Computed values

We ran HSE06 on rhombohedral Ag$_5$Sn (space group No. 155) and found that its density of states within about 0.2 eV of the Fermi level is 0.241 states/eV per atom.
When hexagonal Ba$_3$Mg$_3$In$_2$Ga (space group No. 189) (+3% biaxial strain in the (11-20) plane) is calculated with LDA, the density of states within about 0.2 eV of the Fermi level is 0.895 states/eV per atom.
We ran r²SCAN on fct CoPt (+1% uniaxial strain along [001]) and found that its density of states within about 0.2 eV of the Fermi level is 0.740 states/eV per atom, its mean Fermi velocity is 4.607 10⁵ m/s, its spin polarisation near the Fermi level is -59.07 %, its largest spin moment on one atom is 2.165 μB, its energy relative to the unstrained cell is 0.999 meV/atom and its uniaxial stress, positive in tension is 2.435 GPa. As measured, CoPt (P4/mmm) has an ordered moment of 1.7 μB (for Co, on a powder).
When hexagonal WAl$_2$ (space group No. 181) (at 6 GPa) is calculated with LAK, the density of states within about 0.2 eV of the Fermi level is 0.677 states/eV per atom.